Calculated properties

* CaS2O6 (space group R3): r2SCAN+D3(BJ) formation energy per atom -1.9 eV atom⁻¹
* La4Se3O4 (space group #38): DFT (LDA) theoretical Eg 1.1 eV; vs measured: band gap = 1.89 eV (diffuse reflectance)
* V2MoPd (space group P4/nmm): r2SCAN-L electronic density of states near the Fermi level (within about 0.2 eV) 0.755 states/eV per atom
* In4AlN2As3 (space group #160): DFT-r2SCAN electronic density of states near the Fermi level (within about 0.2 eV) 0.093 states/eV per atom
* Ga2Al2P3Sb (space group #160), +6.75% shear strain between [0001] and [1-100]: MACE-MPA-0 (machine-learned potential) E_strain 10.87 meV per atom, stress in shear 2.279 GPa
* MgCd2Zn2O5 (space group #160): optPBE-vdW hole effective mass mh* harmonically averaged over directions 0.374 m_0
* BaScTe3 (space group C2/m): MVS hole effective mass mh* harmonically averaged over directions 1.026 m_0
* ScAuF4 (space group P4/mmm): SevenNet-0 (machine-learned potential) (remark: doubtful: the cell is unstable against strain in DFT) C11 150.6 GPa, C12 116.8 GPa, C13 79.83 GPa, C33 235.0 GPa, C44 -43.21 GPa
* SrCaO4 (space group #5), -3% biaxial strain in the (001) plane: DFT-PBEsol theoretical Eg 2.8 eV
* Zr2CS MAX phase: DFT-r2SCAN ρab (phonon-limited, 300 K) 13.21 μΩ-cm, phonon resistivity ρph parallel to c at T = 300 K 27.34 μΩ-cm, dimensionless electron–phonon coupling λel-ph 0.158, mean free path of electrons at 300 K 19.70 nm; vs measured: resistivity = 176 μΩ cm (211 MAX phase, hexagonal, ceramic, 99.2% dense, 293.15 K, four-probe)
* CoPdCu2N (space group P4/mmm), -3% biaxial strain in the (001) plane: PET-OMat-S (machine-learned potential) V/N 11 A^3/atom
* Ru2Co (space group P63/mmc), on the lattice of Fe2Co: optPBE-vdW electronic density of states near the Fermi level (within about 0.2 eV) 1.372 states/eV per atom, spin polarisation near the Fermi level 6.86 %, largest on-site spin moment 0.586 μB